* trigonal Hg$_3$Se$_2$Te (P31m, no. 157): MACE-MPA-0 (machine-learned potential) energy of formation -0.20 eV per atom
* orthorhombic KCNS(010) slab (Pbcm, no. 57), 6.6 Å film: PBEsol surface energy 0.16 J/m²
* monoclinic RuPt (C2/m, no. 12), point defect Pd$_{\mathrm{Pt}}$, 1 in 18: r2SCAN substitution energy 0.07 eV
* SrSm2Al2O7 (I4/mmm): MACE-MPA-0 (machine-learned potential) elastic constant C44 121.3 GPa, Poisson's ratio (Hill average) 0.251 [lab value: Poisson's ratio 0.223 (polycrystal, sound velocity)]
* SrZn2In (R3m), (11-20) surface, 6.6 Å film: PBEsol work function 3.47 eV
* tetragonal NbSi$_4$C$_5$ (I$\bar{4}$m2, no. 119), point defect V$_{\mathrm{Si}}$ (q = 0) (site 2 of 2), 50-atom cell, from the pure elements: PET-OMat-S (machine-learned potential) defect formation energy 4.68 eV
* orthorhombic MgSiN2 (Pna21), Au substituting for Si, 12.5% Au: r2SCAN lattice constant a 5.377 Å, lattice constant b 6.480 Å, lattice constant c 5.061 Å, mean distance from the doped site to its 4 nearest neighbours 2.100 Å, change in volume per atom 3.986 %
* tetragonal Ni$_2$AuGa (P4/mmm, no. 123), point defect Au$_{\mathrm{Ni}}$ (q = 0), 32-atom cell, from the pure elements: r2SCAN defect formation energy 0.53 eV
* LiNbO3-type ZnTiO$_3$ (R3c, no. 161), point defect Fe$_{\mathrm{Ti}}$, 1 in 8: r2SCAN (remark: doubtful: two programs disagree under PBEsol) substitution energy 6.53 eV
* RbMgAgTe2 (I-4m2), (100) surface, 13.4 Å film: HSE06 mean distance to the nearest neighbour 2.981 Å, shortest distance between two atoms 2.720 Å
* orthorhombic CuAsSe$_2$(100) slab (Pna2$_1$, no. 33), 3.8 Å film: r2SCAN electron affinity 4.49 eV
* monoclinic Sc$_6$FeRu$_8$Sn$_3$ (Cm, no. 8), close pair: r2SCAN+rVV10 density of states within about 0.4 eV of the Fermi level 0.584 states/eV per atom, spin polarisation near the Fermi level -7.32 %, net spin moment of the cell 4.881 μB, largest spin moment on one atom 2.858 μB
* InGa2Al3As6 (R3), Se substituting for As (site 2 of 4), 1 in 24: PET-OMAD-S (machine-learned potential) substitution energy -0.55 eV
* orthorhombic SrAg$_2$GeS$_4$(010) slab (Pmn2$_1$, no. 31), 13.0 Å film: PBEsol surface energy 0.21 J/m²
* rhombohedral Hf$_2$GaC (R3m, no. 160), point defect Ge$_{\mathrm{Ga}}$, 1 in 7: BEEF-vdW (remark: doubtful) substitution energy -0.23 eV
* monoclinic Mg$_5$Pt$_2$(001) slab (C2/c, no. 15), 7.5 Å film: PBEsol work function 3.99 eV
* hexagonal WNi$_7$ (P$\bar{6}$m2, no. 187), point defect Mn$_{\mathrm{Ni}}$ (site 3 of 3), 1 in 21: vdW-DF-cx density of states within about 0.4 eV of the Fermi level 1.259 states/eV per atom, spin polarisation near the Fermi level -6.97 %, net spin moment of the cell 3.387 μB, largest spin moment on one atom 2.502 μB
* monoclinic HfO$_2$(100) slab (C2/m, no. 12), 5.2 Å film: PBEsol ionization potential 7.07 eV
* Al2GeTe (I-42d), (110) surface, 6.3 Å film: HSE06 electron affinity 4.79 eV
* rhombohedral Ni$_3$Si$_4$(11$\bar{2}$0) slab (R$\bar{3}$m, no. 166), 7.2 Å film: r2SCAN surface energy 1.81 J/m²
* tetragonal RhAl$_4$Ge(110) slab (I4$_1$/amd, no. 141), 8.4 Å film: r2SCAN mean distance to the nearest neighbour 2.484 Å, distance between the film's outermost nuclei 6.547 Å, shortest distance between two atoms 2.425 Å
* Li2O6RuSn(100) surface (#34), thickness t = 4.9 Å: vdW-DF net moment 0.00 μB per atom
* tetragonal La$_3$In$_4$Ge (I4/mcm, no. 140), point defect V$_{\mathrm{Ge}}$ (q = 0), 32-atom cell, from the pure elements: PBEsol defect formation energy 1.41 eV
* tetragonal Nb$_2$MoGe$_2$ (P4/mbm, no. 127): r2SCAN volume 16.2 Å³ per atom
* rhombohedral BaMgAuAg(11$\bar{2}$0) slab (R3m, no. 160), 7.1 Å film: PBEsol work function 3.15 eV
* Ta7NbC8 (P2/m): AM05 density of states within about 0.4 eV of the Fermi level 0.313 states/eV per atom
* cubic Sc$_6$In$_2$N(111) slab (Fm$\bar{3}$m, no. 225), 15.4 Å film: LDA work function 4.03 eV
* CaPd2Zn2 (P4/mbm), Ag substituting for Pd, 1 in 12: r2SCAN+SOC (remark: doubtful: it includes the strain energy of another functional's geometry) substitution energy 1.23 eV
* CoNi2Cu5 (R3m), (11-20) surface, 3.7 Å film: r2SCAN+rVV10 work function 4.42 eV
* rhombohedral LuSF(11$\bar{2}$0) slab (R$\bar{3}$m, no. 166), 7.8 Å film: MS-PBEl (remark: doubtful: it includes the strain energy of another functional's geometry) surface energy 0.66 J/m²
* hexagonal SrIn$_5$ (P6/mmm, no. 191), point defect O$_{\mathrm{i}}$ (q = 0), 36-atom cell: PBEsol (remark: doubtful) density of states within about 0.4 eV of the Fermi level 0.485 states/eV per atom
* monoclinic Ta$_2$Nb$_4$As$_3$P$_3$ (Cm, no. 8), point defect Ge$_{\mathrm{P}}$ (next to 5 Nb and 1 Ta), 1 in 9: r2SCAN density of states within about 0.4 eV of the Fermi level 0.269 states/eV per atom